How well do first-principles methods describe C5H9N2O4P (P21)?

Volume. Measurements give 9.61 Å³/atom (120 K, diffraction). Calculations give 9.28 Å³/atom with r²SCAN+rVV10.